crystal	space group	system	functional	remark	result	expt.
RhNiAs	P4/nmm	-	DFT-PBEsol	-	unit cell dimension a 3.559 Å; lattice parameter c 6.113 Å	a = 3.55, c = 6.157 Å (powder X-ray diffraction)
14H-CdI2	P3m1	sheet, 3 layers thick	HSE06@PBE	-	calculated lowest direct band-gap energy E_dir 3.362 eV	CdI2 (P63mc): smallest direct gap 3.8 eV (at an unstated temperature, by optical reflectivity, on a single crystal)
MgNiH2	P4/mmm	Mn substitutional on Mg (Mn_Mg), 1 in every 8, with +1% equibiaxial strain parallel to (001) in the ordered crystal's frame	DFT-PBEsol	-	unit cell dimension a 3.285 Å; lattice parameter c 3.064 Å; mean dopant-site bond length (CN = 8) 2.080 Å; volumetric strain based on volume per atom -1.915 %	-
SnPbZrTiO6	Pmm2	-	DFT-HSE06	doubtful: it includes the strain energy of another functional's geometry	excess enthalpy over a mechanical mixture of P4mm Pb2ZrTiO6 and P4mm Sn2ZrTiO6 -1.423 meV per atom	-
In2GaAs2Sb	Imm2	(1 0 0) surface plane, t_film = 4.3 Å	DFT-r2SCAN	-	avg. NN distance rNN 2.516 Å; height difference between the highest and lowest nuclei in the film 3.166 Å; minimum atomic pair distance r_min 2.436 Å	-
InScZnO4	R3m	neutral Zn monovacancy (V_Zn), 49 atoms per supercell	DFT-PBEsol	-	total magnetization of the cell 2 Bohr magnetons; maximum local spin moment 0.262 Bohr magnetons	-
ordered PdGe0.5Si0.5	P2_1	(1 0 0) surface plane, t_film = 4.9 Å	RPBE	-	D(E) averaged from about 0.2 eV below to about 0.2 eV above EF 0.271 states/eV per atom	-
SnBi2Se2Te2	R3m	sheet, 1-layer-thick film	DFT-HSE06	doubtful	ionization potential (IP) 4.7 eV	-
B20 PtAl	P213	Sn substituting for Al, 1 in 16	DFT-r2SCAN	-	D(E) averaged from about 0.4 eV below to about 0.4 eV above EF 0.113 states/eV per atom	-
ordered Cd0.5Zn0.5SnO3	R3	Sb substitutional on Sn (Sb_Sn) (site 1 of 2), 1 of 8 replaced	PET-MAD-S 1.6 (machine-learned potential)	-	substitution energy 0.7 eV	-
MnBi	P6_3/mmc	(10-10) surface plane, t_film = 3.7 Å	DFT-PBE	-	surface energy γ 0.6 J/m2	-
Y2ZnHg	Fm-3m	-	PET-OMat-S (machine-learned potential)	-	excess enthalpy over a mechanical mixture of Pm-3m YZn and Pm-3m YHg 18.37 meV per atom	-